DFT results

Calculations on the Ti-Nb-Mn compound Ti3NbMn4 (Fmmm, orthorhombic) with HSE06 (remark: doubtful: it includes the strain energy of another functional's geometry) yield a formation energy from the elements of 0.56 eV per atom. Calculations on the Nb-Ru-Co-Ti compound NbRuCoTi (F-43m, cubic) with MS-PBEl (remark: not the ground state) yield a formation energy from the elements of -0.44 eV per atom. With SevenNet-l3i5 (machine-learned potential), we obtain for YScAl2N4 (R3m) a formation energy from the elements of -1.36 eV per atom. Calculations on the V-Ru compound V7Ru (Im-3m, cubic) with r²SCAN yield a formation energy from the elements of -0.19 eV per atom. With PET-OMat-S (machine-learned potential), we obtain for the Dy-Co-Al compound DyCoAl2 (Cmcm, orthorhombic) a formation energy from the elements of -0.54 eV per atom. With GGA-PBEsol, we obtain for manganese aluminum lead oxide (MnAl2PbO6) (R3, rhombohedral) (remark: not the ground state) a formation energy from the elements of -2.15 eV per atom. Calculations on the Pd-Al compound PdAl2 (Fm-3m, cubic) with HSE06 yield a formation energy from the elements of -0.72 eV per atom. Calculations on Sc2Zr6AsP3 (Amm2, orthorhombic) with PET-OMAD-S (machine-learned potential) yield a formation energy from the elements of -1.10 eV per atom. Calculations on the Ba-Ag-In-Al compound Ba2AgIn4Al3 (P-4m2, tetragonal) with GGA-PBEsol yield a formation energy from the elements of -0.32 eV per atom. Calculations on tin hafnium lead oxide (Sn2HfPbO6) (P4mm, tetragonal) with MACE-MPA-0 (machine-learned potential) yield a formation energy from the elements of -2.09 eV per atom. Calculations on indium gallium scandium phosphide (In4GaScP6) (Pmm2, orthorhombic) with PET-OMAD-S (machine-learned potential) yield a formation energy from the elements of -0.34 eV per atom. Calculations on the La-Au-Sn compound LaAuSn (P63mc, hexagonal) with SevenNet-l3i5 (machine-learned potential) yield a formation energy from the elements of -0.88 eV per atom. Calculations on potassium lutetium niobium oxide (KLu2NbO6) (P21/c, monoclinic) with MACE-MPA-0 (machine-learned potential) yield a formation energy from the elements of -3.07 eV per atom. With GGA-PBEsol, we obtain for Cu2TeS (Cmc21, orthorhombic) a formation energy from the elements of -0.03 eV per atom. With PET-OMAD-S (machine-learned potential), we obtain for the Mo-Sn-Pb compound Mo6SnPb (Pm-3, cubic) a formation energy from the elements of 0.22 eV per atom. With GGA-PBEsol, we obtain for Nb6PdGa (P3) a formation energy from the elements of -0.22 eV per atom. With MACE-MPA-0 (machine-learned potential), we obtain for NbO2 (Pbca) a formation energy from the elements of -2.56 eV per atom. When NbO2 (I41/a) is measured, the formation enthalpy is -796 kJ/mol (298 K, thermochemical tables). Calculations on lanthanum manganese copper silicide (La2MnCuSi4) (Amm2, orthorhombic) with MACE-MPA-0 (machine-learned potential) yield a formation energy from the elements of -0.61 eV per atom. With HSE06, we obtain for Fe4IrPdGe2 (P-4m2) (remark: doubtful: it includes the strain energy of another functional's geometry) a formation energy from the elements of -0.18 eV per atom. Calculations on NbCrSi3C5 (P3m1, trigonal) with SevenNet-l3i5 (machine-learned potential) yield a formation energy from the elements of 0.00 eV per atom. With r²SCAN, we obtain for gamma-Y2Si2O7 a formation energy from the elements of -3.55 eV per atom. With r²SCAN, we obtain for CuGe2SeTe2 (Imm2, orthorhombic) a formation energy from the elements of -0.05 eV per atom. With vdW-DF2, we obtain for the Ru-Cu-Al compound RuCu3Al4 (Cmmm, orthorhombic) (remark: doubtful: it includes the strain energy of another functional's geometry) a formation energy from the elements of -0.30 eV per atom. With MACE-MPA-0 (machine-learned potential), we obtain for the Hf-Zr-Al compound Hf2Zr2Al3 (P6/mmm, hexagonal) a formation energy from the elements of -0.39 eV per atom. With PET-OMat-S (machine-learned potential), we obtain for In2Sb2Al3As7 (R3m) a formation energy from the elements of -0.11 eV per atom. With HSE06, we obtain for Hf2ZnAl (P4/mmm) (remark: doubtful: it includes the strain energy of another functional's geometry) a formation energy from the elements of -0.24 eV per atom. With MS-B86bl, we obtain for strontium ruthenium iron phosphide (SrRuFeP2) (I-4m2, tetragonal) a formation energy from the elements of -0.76 eV per atom. With optB86b-vdW, we obtain for lead mercury tin sulfide (Pb2HgSnS4) (R-3m, rhombohedral) (remark: doubtful: it includes the strain energy of another functional's geometry) a formation energy from the elements of -0.50 eV per atom. With vdW-DF, we obtain for BaSrPd2Rh4In8 (P2/m, monoclinic) (remark: doubtful: it includes the strain energy of another functional's geometry) a formation energy from the elements of -0.33 eV per atom. Calculations on La3CuHfS7 (P63) with HSE06 (remark: doubtful: it relaxed to a cell whose proportions differ from the given one's by over 8%) yield a formation energy from the elements of -2.01 eV per atom. With RPA@r2SCAN, we obtain for the W-Pt compound W2Pt3 (I4/mmm, tetragonal) a formation energy from the elements of -0.24 eV per atom. Calculations on Au4Ge (P4/nbm) with HSE06 yield a formation energy from the elements of 0.09 eV per atom.